Calculated properties

Calculations on tetragonal Cu2InAuSn2 [P-4m2, no. 115] with r²SCAN+rVV10 yield an enthalpy of formation of 0.0 eV atom⁻¹.
Calculations on trigonal InGa3Sb2As2 [P3m1, no. 156] with GGA-PBEsol yield a Debye temperature (elastic) of 260.1 K.
With HSE, we obtain for tetragonal Ta8Co2SiGe [P422, no. 89] an enthalpy of formation of -0.3 eV atom⁻¹.
With HSE12s, we obtain for tetragonal YZrTi2P2 [I4mm, no. 107] (same cell size and shape as ScZrTi2P2) a D(E) averaged from about 0.2 eV below to about 0.2 eV above E_F of 0.544 states/eV per atom.
Calculations on tetragonal CoNi2Cu [P4/mmm, no. 123] with GGA-PBEsol yield an enthalpy of formation of 0.0 eV atom⁻¹.
Calculations on rhombohedral GaS (gallium monosulfide) [R-3m, no. 166] (uniaxial [0001] strain of -0.5%) with TPSSh yield a calculated bandgap of 2.3 eV. Measurements on GaS (3-layer polytype, R-3m) find a band gap of 2.55 eV (film, room-temperature photoluminescence).
With WC, we obtain for BaAgSn [P-6m2] a lowest optical-branch frequency at the BZ center (negative for an imaginary mode) of 83.89 cm^-1.
Calculations on Ba3GaO [Pm-3m] with LDA yield a D(E) averaged from about 0.2 eV below to about 0.2 eV above E_F of 0.932 states/eV per atom, a G_VRH of 19.36 GPa, a Young's modulus (Voigt–Reuss–Hill average) of 50.18 GPa, an elastic stiffness constant C11 of 72.71 GPa, an elastic stiffness constant C12 of 25.09 GPa and an elastic stiffness constant C44 of 16.86 GPa.
Calculations on trigonal CaMg2Al6C6 [P-31m, no. 162] with WC yield a direction-averaged hole mass m_h (harmonic mean) of 0.653 m_0.
Calculations on trigonal Cd2Cu4S3Se3 [P3m1, no. 156] with MVS yield a D(E) averaged from about 0.4 eV below to about 0.4 eV above E_F of 0.718 states/eV per atom.
Calculations on monoclinic Na4H2O2BrCl [Pm, no. 6] with GGA-PBEsol yield a calculated lowest direct bandgap of 3.512 eV.
With r²SCAN, we obtain for monoclinic Rb2PbCd2S4 [C2/m, no. 12] (remark: without LO-TO splitting) a top zone-centre optical mode of 294 cm^-1.
With HSE, we obtain for hexagonal CrCo2 [P6_3/mmc, no. 194] a D(E) averaged from about 0.2 eV below to about 0.2 eV above E_F of 0.672 states/eV per atom, a G_VRH of 75.79 GPa, a Young's modulus (Voigt–Reuss–Hill average) of 208.8 GPa, an elastic stiffness constant C11 of 399.7 GPa, an elastic stiffness constant C12 of 347.7 GPa and an elastic stiffness constant C13 of 132.9 GPa.
Calculations on tetragonal YAlN2 [I-42d, no. 122] with GGA-PBEsol yield a calculated bandgap of 2.8 eV.
Calculations on rhombohedral Ca3SiO5 [R3m] (-2.4% biaxial strain in the (10-10) plane) with rigid-ion Morse (force field) yield a lowest optical-branch frequency at the BZ center (negative for an imaginary mode) of -35.92 cm^-1.
With r²SCAN, we obtain for tetragonal Pb3SnS4 [P4/mmm, no. 123] a lowest optical-branch frequency at the BZ center (negative for an imaginary mode) of -104.8 cm^-1.
Calculations on tetragonal Ge3Si2C [I-4m2, no. 119] with LAK (remark: doubtful: the gap is so narrow that the bands may be crossed or inverted) yield a calculated lowest direct bandgap of 0.102 eV.
With PET-OMat-S (machine-learned potential), we obtain for Co2PtNi [I4/mmm] (-3% biaxial strain in the (100) plane, other dimensions held) (remark: without LO-TO splitting) a top zone-centre optical mode of 280 cm^-1.
Calculations on monoclinic BaGeAs2O8 [C2/m, no. 12] (-3% biaxial strain in (001), no Poisson relaxation) with r²SCAN yield a calculated lowest direct bandgap of 4.043 eV.
With optB88-vdW, we obtain for hexagonal PtGeSi [P-62m, no. 189] a D(E) averaged from about 0.2 eV below to about 0.2 eV above E_F of 0.368 states/eV per atom.
Calculations on CsPbSb [P63mc] with LDA yield an enthalpy of formation of -0.4 eV atom⁻¹.
Calculations on In3BN3P [P3m1] (-2% biaxial strain in the (11-20) plane) with HISS yield an average volume per atom of 14 Å^3/atom.
Calculations on cubic HfIrCu4 [F-43m, no. 216] with GGA-PBEsol yield a lowest optical-branch frequency at the BZ center (negative for an imaginary mode) of 109.0 cm^-1, a λ of 0.343 and a mean free path l_e of conduction electrons at 300 K of 3.957 nm.
Calculations on rhombohedral Li4CaBi2 [R-3m, no. 166] with optB88-vdW yield a calculated lowest direct bandgap of 0.981 eV.
Calculations on Fe5Al2 [R-3m] with r²SCAN (remark: without LO-TO splitting) yield a top zone-centre optical mode of 374 cm^-1.
Calculations on orthorhombic GaOCl (gallium oxide chloride) [Pmmn, no. 59] with rVV10 yield an ω_max(Γ) of the simulation cell of 695.5 cm^-1.
Calculations on triclinic Cu2ScAlS3Se [P1, no. 1] with r²SCAN yield an electron effective mass of 0.86 m_0.
With PBEsol+D3(BJ), we obtain for Be2HgZnS4 [P3m1] a direction-averaged hole mass m_h (harmonic mean) of 0.499 m_0.
Calculations on cubic Ca3GaN [Pm-3m, no. 221] with vdW-DF3-opt1 yield a lowest optical-branch frequency at the BZ center (negative for an imaginary mode) of 110.0 cm^-1.
With r²SCAN, we obtain for triclinic Na2InBiIBr5 [P1, no. 1] a transverse sound velocity v_t of the polycrystalline aggregate of 1.107 km s⁻¹ and a Debye temperature (elastic) of 113.0 K.
With r²SCAN, we obtain for cubic Ag3NbSe4 [P-43m, no. 215] a direction-averaged hole mass m_h (harmonic mean) of 0.658 m_0.
Calculations on tetragonal BeCN2 [I-4m2, no. 119] with GGA-PBEsol (remark: doubtful) yield a direction-averaged hole mass m_h (harmonic mean) of 0.749 m_0.